First-principles data

monoclinic gadolinium tungstate by DFT-r2SCAN → volume per atom 14 Å3/atom
LaNiSi [P21/c, No. 14] by DFT-r2SCAN → volume per atom 20 Å3/atom
ClSeV [C2/m, No. 12] by r²SCAN+rVV10 → volume per atom 21 Å3/atom
Fe8NbZr3 [R3m, No. 160] by DFT-r2SCAN → volume per atom 15 Å3/atom
BaAu2O2 [I41/amd] by DFT-r2SCAN → volume per atom 19 Å3/atom
CoGdRu [Imma, No. 74] by DFT-r2SCAN → volume per atom 17 Å3/atom
Ca3Sr [C2/m, No. 12] by DFT-r2SCAN → volume per atom 46 Å3/atom
K2O7Pa2Sr [I4/mmm, No. 139] by DFT-r2SCAN → volume per atom 18 Å3/atom
KTa3O6(TeO3)2 [Pbcm] by DFT-r2SCAN → volume per atom 14 Å3/atom
S4SnSr3 [I4/mmm, No. 139] by r²SCAN+rVV10 → volume per atom 27 Å3/atom
C18H12 [C2/c] by r²SCAN+rVV10 → volume per atom 9 Å3/atom; vs measured: volume = 9.49 Å³/atom (125 K, diffraction)
GeInS3 [C2/m, No. 12] by r²SCAN+rVV10 → volume per atom 23 Å3/atom
CoGe4La2Pd3 [P4mm, No. 99] by DFT-r2SCAN → volume per atom 19 Å3/atom
C10H8BrNO3 [P21, No. 4] by r²SCAN+rVV10 → volume per atom 10 Å3/atom; vs measured: volume = 10.64 Å³/atom (100 K, diffraction)
O8RuS2Tl [R-3, No. 148] by DFT-r2SCAN → volume per atom 14 Å3/atom
AuGa8Zn2 [C2/m, No. 12] by DFT-r2SCAN → volume per atom 19 Å3/atom
Ti5IrZn2 [I4/mmm] by DFT-r2SCAN → volume per atom 16 Å3/atom
As2SbSn6Te3 [C2/m, No. 12] by r²SCAN+rVV10 → volume per atom 28 Å3/atom
MnTe5Zn4 [Cm, No. 8] by r²SCAN+rVV10 → volume per atom 29 Å3/atom
sodium orthoniobate [P2/c, No. 13] by DFT-r2SCAN → volume per atom 12 Å3/atom; vs measured: Na3NbO4 (C2/m): volume = 12.16 Å³/atom (20 K, diffraction)
In3Np [Pm-3m, No. 221] by DFT-r2SCAN → volume per atom 25 Å3/atom
Nb9Te8 [P1, No. 1] by DFT-r2SCAN → volume per atom 24 Å3/atom
AuIrPt2 [R-3m, No. 166] by DFT-r2SCAN → volume per atom 16 Å3/atom
C17H10ClF4N3 [P-1, No. 2] by r²SCAN+rVV10 → volume per atom 10 Å3/atom
Ga3LaPt2 [Cmcm, No. 63] by DFT-r2SCAN → volume per atom 19 Å3/atom
Pt8TiZn2 [C2/m, No. 12] by DFT-r2SCAN → volume per atom 15 Å3/atom
La5GaTe4 [I4/m] by r²SCAN+rVV10 → volume per atom 33 Å3/atom
C12H28Cl2CuN4O2 [P-1, No. 2] by r²SCAN+rVV10 → volume per atom 8 Å3/atom
Eu11Sb12Zn6 [C2/m, No. 12] by r²SCAN+rVV10 → volume per atom 28 Å3/atom
HfLi4MnO6 [C2, No. 5] by r²SCAN+U → volume per atom 9 Å3/atom
Cl6Cs2NaPm [Fm-3m, No. 225] by r²SCAN+rVV10 → volume per atom 31 Å3/atom
Y2Au3Sn [Pmm2] by DFT-r2SCAN → volume per atom 22 Å3/atom